When GaN₃Sr₃ (space group #176) is calculated with HSE06, the computed minimum direct band gap is 1.55 eV and the bandgap calculated with spin–orbit coupling (SOC) is 1.44 eV.
When Bi2OS2 (P4/nmm) is measured, the optical gap is 0.99 eV (from a Tauc plot that assumes a direct transition, at an unstated temperature, by diffuse reflectance, on a powder). When Bi2OS2 (space group P4/nmm) is calculated with HSE06+D3, the computed minimum direct band gap is 1.21 eV, the bandgap calculated with spin–orbit coupling (SOC) is 0.59 eV, the crystal density is 7.94 g/cm3 and the energy relative to competing phases is 2 meV per atom.